First-principles data

Formula  Space group  System  Method  Remark  Result  lab value
ZrSnO4  P-3m1  -1.5% biaxial strain in the (0001) plane  HSE06@PBE  -  computed band gap 3.92 eV  -
Nb₂AlC MAX phase  P6₃/mmc  +2% biaxial strain in the (11-20) plane  r²SCAN  -  density of states within about 0.2 eV of the Fermi level 0.385 states/eV per atom  -
LiNbO₃ (lithium metaniobate)  P4mm  +1.12% shear strain between [001] and [110]  HSE06@PBE  -  computed smallest direct gap 4.610 eV  unstrained LiNbO3 (R3c): smallest direct gap = 4.0 eV (single crystal, 298 K, direct transition)
Li8TiO6  R-3  -  PBEsol  -  volume 8.2 Å³ per atom  -
VNbSe4  Cmmm  -  PBE  -  magnetic moment 0.25 μB per atom  -
zinc-blende GaSb  F-43m  -  PBE  -  volume 30.0 Å³ per atom  -
LiOH (anhydrous lithium hydroxide)  R3m  -  GW (G0W0 from PBE)  -  computed band gap 7.85 eV  -
ordered Hf₀.₅Ti₀.₅O₂  C2/m  +3% uniaxial strain along [010], other dimensions held  PBEsol  -  energy relative to the unstrained cell 11.20 meV/atom; uniaxial stress, positive in tension 9.591 GPa  -
In₃GaP₂As₂  P-4m2  +4.5% shear strain between [100] and [001]  PBE  -  energy relative to the unstrained cell 6.458 meV/atom; shear stress 1.768 GPa  -
CuAu-ordered GaSb₀.₅As₀.₅  -  -0.8% biaxial strain in the (110) plane  MACE-MPA-0 (machine-learned potential)  -  volume 26.5 Å³ per atom  -
Hf₂ZrCr₂N₅  I4/mmm  -  WC  doubtful: it includes the strain energy of another functional's geometry  formation energy -1.34 eV per atom  -
cubic La2O3  Ia-3  -  PET-MAD-S 1.6 (machine-learned potential)  -  volume 18.2 Å³ per atom  volume = 18.62 Å³/atom (diffraction)
ordered W₀.₂₅Mo₀.₇₅  C2/m  R-3m order  TPSS  doubtful: it includes the strain energy of another functional's geometry  energy relative to the P2/m order 0.070 meV/atom  -
SnGe₂SiO₈  Pmmm  -  PBE  -  hole mass (harmonic mean over directions) 1.548 m_e; shear modulus (Hill average) 115.4 GPa; Young's modulus (Hill average) 291.6 GPa  -
CoPt₂Ni  P3m1  -  WC  -  magnetic moment 0.80 μB per atom  -
TiW  Cmmm  -1.5% uniaxial strain along [010]  EAM (force field)  -  energy relative to the unstrained cell 2.937 meV/atom; uniaxial stress, positive in tension -3.732 GPa  -